Computed values

With PET-OMat-S (machine-learned potential), we obtain for BiRuFe2O6 (space group R3) (remark: not the ground state) a VRH shear modulus G of 48.02 GPa, an isotropic Young's modulus in the Voigt–Reuss–Hill (VRH) scheme of 129.6 GPa, a C11 of 239.1 GPa, a C12 of 134.3 GPa, a C13 of 103.1 GPa and a C33 of 164.9 GPa.
Calculations on 3C-SiC (space group F-43m) with PBE yield a VRH shear modulus G of 186.6 GPa, an isotropic Young's modulus in the Voigt–Reuss–Hill (VRH) scheme of 433.2 GPa, an energy relative to the P63mc phase of 0.58 meV per atom, a Poisson's ratio (Hill) of 0.161 and a Vickers hardness (empirical model) of 28.18 GPa. When it is measured, the shear modulus is 192 GPa (zinc blende (3C, beta), quoted earlier experiment), the Young's modulus is 480 GPa (β, zincblende), the Poisson's ratio is 0.19 (β) and the Vickers hardness is 26 GPa (β).